PBEsol gives tetragonal sodium bromide NaBr (P4_2/mnm, no. 136) (remark: without LO-TO splitting) a highest optical phonon frequency at Γ of 186 cm⁻¹. Measurements on NaBr (Fm-3m) find a highest zone-centre phonon of 135 cm⁻¹ (film, far-infrared transmission).